First-principles data

We ran LDA+SOC on CaTi2Cu3 (space group P4/mmm) and found that its magnetic moment is 0.1 μB per atom. We ran GGA-PBEsol on CaAg5 (space group P6/mmm) and found that its density of states within about 0.2 eV of the Fermi level is 0.392 states/eV per atom, its Drude plasma energy (mean over directions) is 6.975 eV, its Drude plasma energy (in the basal plane) is 6.103 eV, its Drude plasma energy (along c) is 8.454 eV, its resistivity times mean free path, ρλ (mean over directions) is 10.56 10⁻¹⁶ Ω m² and its resistivity times mean free path, ρλ (in the basal plane) is 13.07 10⁻¹⁶ Ω m². When Mg2ScZn (space group P4mm) is calculated with HSE06 hybrid DFT (remark: doubtful), the mean Fermi velocity is 6.259 10⁵ m/s. When Ca2RhCuGa (space group Imm2) (P = 1 GPa) is calculated with HSE06 hybrid DFT, the volume is 21 Å³ per atom. When Mg4S2SeTe (space group Pm) is calculated with PET-OMat-S (machine-learned potential), the elastic Debye temperature is 262.6 K. We ran r2SCAN meta-GGA on LiCaScF6 (space group P-6) and found that its volume is 11 Å³ per atom. We ran r2SCAN meta-GGA on CdPtSn2O6 (space group Cmmm) (P = 1.5 GPa) and found that its lowest optical phonon at the zone centre (negative if imaginary) is 66.33 cm⁻¹. When RbFeS2 (space group C2/c) is calculated with r²SCAN+rVV10, the largest spin moment on one atom is 3.434 μB. When it is measured, the ordered moment is 1.83 μB (for Fe, ordered moment quoted from Bronger and co-workers). We ran r2SCAN meta-GGA on InGaAl3P5 (space group Imm2) (+1% biaxial strain in the (001) plane) and found that its static dielectric constant is 11. When CdLa3O (space group Pm-3m) (-1% uniaxial strain along [110]) is calculated with optB88-vdW, the energy relative to the unstrained cell is 0.739 meV/atom and the uniaxial stress, positive in tension is -0.944 GPa. We ran SCAN on MgAc2O4 (space group I4/mmm) and found that its calculated band gap is 3.0 eV. We ran r2SCAN meta-GGA on W3SnSe4Te4 (space group Pmm2) (remark: doubtful: it includes the strain energy of another functional's geometry) and found that its formation energy is -0.1 eV per atom. We ran rev-vdW-DF2 on KTlPb2Br6 (space group R3) and found that its bulk modulus is 17 GPa. When WRu2Cu (space group Fm-3m) is calculated with DFT-LDA, the calculated band gap is 0.0 eV. When D022 TaPd3 is calculated with r2SCAN meta-GGA, the resistivity times mean free path, ρλ (in the basal plane) is 13.89 10⁻¹⁶ Ω m² and the resistivity times mean free path, ρλ (along c) is 17.95 10⁻¹⁶ Ω m². We ran PET-MAD-S 1.6 (machine-learned potential) on magnesium thioindate (space group P-42m) and found that its volume is 25 Å³ per atom. Experiment gives MgIn2S4 (Fd-3m) a volume of 21.80 Å³/atom (diffraction). We ran GGA-PBEsol on Co4Si (space group I4/m) and found that its magnetic moment is 0.8 μB per atom. When PdPt7Si4 (space group I-42m) is calculated with GGA-PBEsol, the calculated band gap is 0.0 eV. When MoOBr2I2 (space group C2/m) is calculated with r²SCAN+rVV10, the volume is 28 Å³ per atom. When Ta2V3C2N3 (space group P-6m2) is calculated with GGA-PBEsol (remark: without LO-TO splitting), the highest zone-center phonon is 715 cm⁻¹. When CdZn5S3Se3 (space group P3m1) is calculated with GGA-PBEsol, the calculated smallest direct gap is 1.160 eV. When RbCaSbCl6 (space group P312) is calculated with optB86b-vdW (remark: doubtful), the hole mass (harmonic mean over directions) is 4.623 m_e. When CsAlTe2 (space group C2/c) is calculated with DFT-LDA, the electron effective mass is 0.69 electron masses. We ran r²SCAN+rVV10 on Sc2N (space group I41/amd) (remark: doubtful: it includes the strain energy of another functional's geometry) and found that its formation energy is -1.5 eV per atom.